Simulation summary

Task: estimate the DFT-PBEsol result for trigonal Pt-Ir-Co compound Pt₃Ir₂Co₅ (space group P3m1).
Answer: magnetization M 1.0 Bohr magnetons per atom

Q: What does PET-OMat-S (machine-learned potential) give for cubic Hf-Cu-Zn compound HfCu₄Zn (space group F-43m)?
A: The average volume per atom is 14 A^3/atom.

Task: estimate the DFT-PBEsol result for orthorhombic AgPS (space group Pnma) (pressurized to 1 GPa).
Answer: average volume per atom 20 A^3/atom

Task: estimate the DFT-PBEsol result for a free-standing 2D crystal of CrAsS₄ (keeping the CrPS₄ lattice).
Answer: max. atomic spin moment ms 2.544 Bohr magnetons

Q: What does MACE-MPA-0 (machine-learned potential) give for Sr3Ga2O6 (space group R-3c)?
A: The minimum optical phonon frequency ω_min at the Γ point (imaginary modes negative) is 60.64 cm^-1.

Q: What does PET-OMat-S (machine-learned potential) give for ZrNi5 (space group C2/m)?
A: The formation enthalpy is -0.3 eV per atom.
Experiment gives ZrNi5 (F-43m) a formation enthalpy of -0.362 eV per atom.

Q: What does DFT-r2SCAN give for Cr3C2 (space group Pnma) (at 1.5 GPa)?
A: The average volume per atom is 9 A^3/atom.
Measurements on Cr3C2 (Pnma) at ambient pressure find a volume of 9.02 Å³/atom (diffraction).

Q: What does DFT-r2SCAN give for Sr3Mg2Ag2Bi4 (space group P-3m1) (-2.4% biaxial strain in the (0001) plane)?
A: The out-of-plane strain ε⊥ for the (0001) orientation is 1.637 %.

Task: estimate the MACE-MPA-0 (machine-learned potential) result for hexagonal Pd-Sn compound Pd₃Sn (space group P6₃/mmc).
Answer: formation enthalpy -0.5 eV per atom

Task: estimate the DFT-r2SCAN result for orthorhombic W₂B₃ (tungsten boride) (space group Imm2) ((100) in-plane biaxial strain of -0.5%).
Answer: maximum distance from W to its first-shell neighbors 2.400 angstrom and out-of-plane strain ε⊥ for the (100) orientation 0.270 %

Task: estimate the vdW-DF2 result for monoclinic Zr₂TaS₅Te (space group Cm) ((001) in-plane biaxial strain of +1%).
Answer: theoretical Eg 0.0 eV

Task: estimate the r2SCAN+D3(BJ) result for hexagonal TiNbMo₂S₈ (titanium niobium molybdenum sulfide) (space group P-6m2).
Answer: average volume per atom 19 A^3/atom